[DFT-LDA] ScGaO₃ (space group R3c), lattice fixed to that of InGaO₃: theoretical energy gap = 3.44 eV
[PET-OMat-S (machine-learned potential)] ordered CoNiSi₃.₅Ge₀.₅ (space group Fmm2): lowest zone-center optical phonon frequency (negative if imaginary) = 145.5 cm^-1
[DFT-LDA] Li2GeO3 (space group Cmc21) (remark: doubtful): direction-averaged hole mass mh (harmonic mean) = 2.776 m₀
[MACE-MPA-0 (machine-learned potential)] InNaO (space group P4/mmm): mean atomic volume = 16.7 Å³ per atom
[GGA-PBE] Be₂Sc (space group Fd-3m), at 9 GPa: mean atomic volume = 11.8 Å³ per atom
[GGA-PBEsol] IrAgGa6 (space group P-6m2), at 4 GPa: near-Fermi-level density of states (DOS, window half-width ≈ 0.2 eV) = 0.388 states/eV per atom
[DFT-LDA] Ni₂NF (space group P-4m2) (remark: doubtful): lowest zone-center optical phonon frequency (negative if imaginary) = 181.7 cm^-1
[MACE-MPA-0 (machine-learned potential)] HfNbN2 (space group P4/mmm): mean atomic volume = 11.4 Å³ per atom
[GGA-PBEsol] titanium dioxide-II: bulk modulus B0 = 223 GPa [observed: bulk modulus = 206 GPa (quasi-hydrostatic compression in a laser-heated diamond anvil cell)]
[GW (G₀W₀@PBE)] ordered Al₀.₇₅Ga₀.₂₅N (space group Pm-3m), at 8 GPa: theoretical direct gap Eg,dir = 3.787 eV [observed: Al0.75Ga0.25N (alloy, wurtzite, P63mc): band gap = 5.25 eV (film, 300 K, deep-UV photoluminescence)]
[HSE06@PBE] wurtzite GaP (space group P63mc), +1% biaxial strain in the (10-10) plane: theoretical energy gap = 2.03 eV [observed: GaP (P63mc): band gap = 2.19 eV (nanostructure, film, 10 K, photoluminescence excitation)]
[GGA-PBE] ordered In₀.₅Ga₀.₅Sb₀.₂₅As₀.₇₅ (space group R3m): mean atomic volume = 28.3 Å³ per atom
[rVV10] rock-salt cadmium telluride: theoretical energy gap = 0.00 eV [observed: CdTe (zinc blende, F-43m): band gap = 1.47 eV (298 K)]
[DFT-LDA] ordered In₀.₈Ga₀.₂As₀.₆Sb₀.₄ (space group Cm), biaxially strained by +0.8% in the (010) plane: theoretical energy gap = 0.00 eV
[DFT-LDA] MgCu₂SiSe₄ (space group Pmn2₁): direction-averaged hole mass mh (harmonic mean) = 0.330 m₀
[PW91] ordered Hf₀.₅Zr₀.₅Nb₂N₃ (space group C2/m): near-Fermi-level density of states (DOS, window half-width ≈ 0.4 eV) = 0.347 states/eV per atom
[GGA-PBEsol] ordered Hf₀.₄Zr₀.₄Ti₀.₂N (space group Immm), biaxially strained by -2% in the (010) plane: a-axis lattice constant = 3.098 Å, cell length b = 4.514 Å, unit-cell parameter c = 15.50 Å, mass density = 10.07 g/cm3, avg. NN distance rNN = 2.173 Å, d_min(Ti–first shell) = 2.148 Å
[SCAN] PtNiAl2 (space group P21), -1.6% biaxial strain in the (010) plane: mean atomic volume = 12.8 Å³ per atom
[GW (G₀W₀@PBE)] 2H-CuAlO2 (space group P63/mmc): theoretical energy gap = 2.99 eV
[r2SCAN+D3(BJ)-ATM] calcium oxide, biaxially strained by +2% in the (001) plane: strain energy = 8.507 meV/atom, avg. in-plane stress (+ = tension) = 4.740 GPa
[GGA-PBEsol] scandium oxide (space group R3m), uniaxial strain ε = -1.2% along [11-20]: direction-averaged hole mass mh (harmonic mean) = 0.955 m₀, strain energy = 0.813 meV/atom, longitudinal stress in uniaxial tension (+) or compression (−) = -1.740 GPa
[GGA-PBEsol] PbZn₅STe₅ (space group P3m1): E_form = -0.36 eV/atom
[PBE+U] Eu₃Pt₄Ge₁₆ (space group I4/mmm): magnetization M = 0.30 μB per atom
[DFT-LDA] ScSb₃Se₄Te₂ (space group R3m), ε = +2% along [0001], all other strain components zero (remark: doubtful: the gap is so narrow that the bands may be inverted): electron effective mass m* = 0.14 m₀